Calculations on Y2CuGa3 (space group P3m1) with r2SCAN meta-GGA yield a volume of 19.8 Å³/atom.
With r2SCAN meta-GGA, we obtain for Ti4CuAlN2 (space group P-6m2) a volume of 12.7 Å³/atom.
Calculations on BaAg2PdF6 (space group C2/m) with r2SCAN meta-GGA yield a volume of 16.1 Å³/atom.
Calculations on Ca8Au2N3 (space group C2/m) with r2SCAN meta-GGA yield a volume of 24.1 Å³/atom.
Calculations on TiVBi (space group I4/mmm) with r²SCAN+rVV10 yield a volume of 21.7 Å³/atom.
With r²SCAN+rVV10, we obtain for YSc5Sb6 (space group C2/m) a volume of 25.9 Å³/atom.
Calculations on NiRh9Pt2 (space group P4/mmm) with r2SCAN meta-GGA yield a volume of 13.8 Å³/atom.
Calculations on InRh3O6 (space group Cmmm) with r2SCAN meta-GGA yield a volume of 11.3 Å³/atom.
Experimentally, Sr2Pt2In (C2/c) has a volume of 24.86 Å³/atom (diffraction). With r2SCAN meta-GGA, we obtain for Sr2Pt2In (space group Immm) a volume of 25.2 Å³/atom.
Calculations on Hf3Pd (space group Cmcm) with r2SCAN meta-GGA yield a volume of 20.5 Å³/atom.
With r2SCAN meta-GGA, we obtain for Ca3Au2Ga9 (space group Immm) a volume of 19.1 Å³/atom.
As measured, Li2CdPb (F-43m) has a volume of 19.97 Å³/atom (diffraction). With r2SCAN meta-GGA, we obtain for Li2CdPb (space group F-43m) a volume of 20.7 Å³/atom.
Calculations on RuGe4P4 (space group P1) with r2SCAN meta-GGA yield a volume of 18.1 Å³/atom.
With r²SCAN+rVV10, we obtain for C14H18Cu2N2O14 (space group P-1) a volume of 9.1 Å³/atom.
Calculations on SrAu3Si (space group P4/nmm) with r2SCAN meta-GGA yield a volume of 21.4 Å³/atom.
Calculations on Sc3PdGe3 (space group C2/m) with r2SCAN meta-GGA yield a volume of 18.4 Å³/atom.
With r2SCAN meta-GGA, we obtain for Cs3AgHg2F9 (space group P-3m1) a volume of 18.6 Å³/atom.
With r²SCAN+U+rVV10, we obtain for FeHfBr6 (space group C2/c) a volume of 29.1 Å³/atom.
With r2SCAN meta-GGA, we obtain for La3NiPt2 (space group Pnma) a volume of 25.0 Å³/atom.
With r²SCAN+rVV10, we obtain for SrLaAuTe3 (space group Pnma) a volume of 31.3 Å³/atom.
With r2SCAN meta-GGA, we obtain for Mn4GaC2 (space group Cmcm) a volume of 10.9 Å³/atom.
With r²SCAN+rVV10, we obtain for Li2CdSnBr6 (space group R3) a volume of 26.9 Å³/atom.
With r2SCAN meta-GGA, we obtain for MgPt7Ge2Bi2 (space group I4/mmm) a volume of 19.7 Å³/atom.
Calculations on NaDyTe2 (space group R-3m) with r²SCAN+rVV10 yield a volume of 30.9 Å³/atom.